Simulation summary

When BaSnCO (P3m1) is calculated with DFT (PBEsol) (remark: without LO-TO splitting), the maximum zone-center phonon frequency (no LO-TO splitting) is 491 1/cm.
When Sr2CdAlBi4 (I-4m2) (ε_biax = -4.5% in the (001) plane) is calculated with PBE+D4, the average DOS within approximately ±0.2 eV of the Fermi level is 0.363 states/eV per atom.
We ran DFT (PBE) on Na6LiAgS4 (C2/m) and found that its E_f is -1.0 eV per atom.
We ran DFT (PBE) on InSc2Al3N6 (Amm2) (remark: doubtful: it includes the strain energy of another functional's geometry) and found that its E_f is -1.0 eV per atom.
When AlB2N2P (Cm) (uniaxial strain ε = -1% along [001]) is calculated with PBE+D3(BJ) (remark: without LO-TO splitting), the maximum zone-center phonon frequency (no LO-TO splitting) is 1378 1/cm.
When TaAl (P4/mmm) (+2% uniaxial strain along [001]) is calculated with DFT (PBEsol), the mean strain normal to the load axis is -0.511 %.
We ran HSE06@PBE on La2Pt2O7 (Fd-3m) and found that its calculated minimum direct band gap is 2.877 eV.
When Fe2Ni (P-3m1) is calculated with PW91, the average DOS within approximately ±0.2 eV of the Fermi level is 0.964 states/eV per atom, the mean Fermi speed is 3.060 10⁵ m/s, the degree of spin polarisation around EF is -68.12 %, the largest atomic spin magnetic moment is 2.609 Bohr magnetons and the energy relative to the I4/mmm phase is 61.34 meV/atom.
When MnFeNi6 (Cmmm) (+3% biaxial strain parallel to (001), zero out-of-plane strain) is calculated with MACE-MPA-0 (machine-learned potential), the total energy per atom referenced to zero strain is 25.50 meV/atom and the mean in-plane stress (negative in compression) is 11.06 GPa.
We ran DFT (LDA) on Al2AsSb (P3m1) (remark: without LO-TO splitting) and found that its maximum zone-center phonon frequency (no LO-TO splitting) is 362 1/cm.
When KBiTi2O6 (Fm-3m) is calculated with DFT (r2SCAN) (remark: doubtful), the reciprocal of the direction-averaged inverse hole effective mass is 1.415 m0.
We ran PET-MAD-S 1.6+D3(BJ) (machine-learned potential) on In2AlP2Sb (Imm2) (uniaxial strain ε = +2% along [001]) and found that its mean atomic volume is 26 Å3/atom.
When simple cubic BaBiO3 is calculated with RPBE, the calculated band-gap energy is 0.0 eV.
We ran DFT (PBEsol) on a sheet of HfVSe4 (-1% uniaxial strain along a shortest lattice vector) and found that its total magnetic moment per atom is 0.2 Bohr magnetons per atom.
When TiCo2Ta (P4/mmm) is calculated with DFT (PBEsol), the mean atomic volume is 13 Å3/atom.
We ran DFT (r2SCAN) on Sc4AlN5 (Immm) (ε_biax = +2.4% in the (010) plane) and found that its calculated minimum direct band gap is 1.038 eV.
When SrZrPd2Bi2 (R3m) (uniaxial strain ε = +0.5% along [1-100]) is calculated with PET-OMAD-S (machine-learned potential), the total energy per atom referenced to zero strain is 0.185 meV/atom and the stress along the uniaxial loading direction (positive for tension) is 0.467 GPa.
When InGa3N4 (Pm) is calculated with SCAN, the calculated band-gap energy is 1.3 eV. When InGa3N4 (alloy, P63mc) is measured, the band gap is 2.55 eV (film, 105 nm, 295 K, optical transmission).
When Cd2SnO4 (Pbam) is calculated with DFT (PBE), the E_f is -1.3 eV per atom.
When Ta6PtAl (Pm-3) is calculated with PET-OMAD-S (machine-learned potential), the bulk modulus B is 195 GPa.
When MgCoO2 (Pmc21) is calculated with DFT (PBEsol) (remark: not the ground state), the mean atomic volume is 12 Å3/atom.
When NaAlSi (P4/nmm) (ε_biax = +2.25% in the (001) plane) is calculated with DFT (r2SCAN), the lowest zone-centre optic mode frequency (negative when imaginary) is 113.9 1/cm.
When AgSbS2 (R-3) (keeping the AgAsS2 lattice) is calculated with DFT (PBEsol), the mean nearest-neighbor separation is 2.489 Å and the avg. NN distance at the Sb site (3 neighbors) is 2.504 Å.
We ran r2SCAN+rVV10 on KNaGa2O4 (P-1) (remark: doubtful: it includes the strain energy of another functional's geometry) and found that its E_f is -2.0 eV per atom.